CaBaHfZrO₆ (space group Pm) (uniaxially strained by +1% along [100]) was studied in DFT-r2SCAN, where its computed Eg (direct) equals 4.295 eV.

cubic LiI was studied in DFT-PBE, where its computed Eg (direct) equals 4.254 eV. When LiI (Fm-3m) is measured, the band gap is 6.4 eV.

Within DFT-PBEsol, LaTiNO₂ (space group Pmma) is found to have a computed Eg (direct) of 0.739 eV.

Within HSE06@PBE, rock-salt AgBr (space group Fm-3m) is found to have a computed Eg (direct) of 3.603 eV. Experimentally, AgBr (phase not stated) has a smallest direct gap of 4.44 eV (4.2 K, exciton peak plus binding energy, optical absorption).

NaAgSe (space group P4/nmm) ((001) biaxial strain, ε = -1.5%) was studied in DFT-HSE06, where its computed Eg (direct) equals 1.095 eV.

YScSi₂O₇ (space group C2) ((001) biaxial strain, ε = +1%) was studied in DFT-HSE06, where its computed Eg (direct) equals 6.571 eV.

Within HSE06@PBE, a 2D form of Zr₄S₅Se₃ (biaxial in-plane strain ε = +0.8%) is found to have a computed Eg (direct) of 1.749 eV.

Within AM05, chalcopyrite CuAlS₂ (space group I4̄2d) is found to have a computed Eg (direct) of 1.822 eV. In the lab, it shows a band gap of 3.49 eV (chalcopyrite, direct).